PBEsol gives Cd2SSe (P3m1) (+0.5% uniaxial strain along [0001]) an atomic volume of 26 Å3/atom.
In experiments on Ga2S3 (Cc), the volume is 21.34 Å³/atom (294 K, diffraction). r2SCAN gives Ga<sub>2</sub>S<sub>3</sub> (R-3, no. 148) an atomic volume of 19 Å3/atom.
EAM (force field) predicts that Fe<sub>2</sub>Pt<sub>3</sub>Co<sub>3</sub> (P4mm, no. 99) has an atomic volume of 12 Å3/atom.
PET-MAD-S 1.6 (machine-learned potential) predicts that Zr<sub>2</sub>N<sub>2</sub>O (I4/mmm, no. 139) (at 3 gigapascals) has an atomic volume of 17 Å3/atom.
PET-MAD-S 1.6 (machine-learned potential) gives HfZrSi2O8 (Amm2) (at 1.5 GPa) an atomic volume of 11 Å3/atom.
When unstrained LaAlO3 (Pm-3m) is measured, the volume is 11.08 Å³/atom (diffraction). MACE-MPA-0+D3(BJ) (machine-learned potential) predicts that cubic perovskite LaAlO<sub>3</sub> (ε<sub>biax</sub> = +0.75% in the (001) plane) has an atomic volume of 11 Å3/atom.
PBEsol predicts that Mg<sub>3</sub>Cu<sub>5</sub> (C222, no. 21) (ε_[001] = +2%, uniaxial) has an atomic volume of 14 Å3/atom.
r2SCAN+rVV10 predicts that Sn<sub>3</sub>PtSe<sub>8</sub> (P-3m1, no. 164) (ε<sub>biax</sub> = -1.6% in the (0001) plane) has an atomic volume of 25 Å3/atom.
PET-OMAD-S (machine-learned potential) predicts that Ti5CN4 (R-3m) (-2% biaxial strain in the (0001) plane) has an atomic volume of 9 Å3/atom.
PBE gives B2 PdIn an atomic volume of 18 Å3/atom.
PBE predicts that SnSi4C5 (I-4m2) (+1.5% biaxial strain in the (100) plane) has an atomic volume of 12 Å3/atom.
PET-OMAD-S (machine-learned potential) predicts that InGaAl2Sb4 (Pmm2) (at 2 GPa) has an atomic volume of 29 Å3/atom.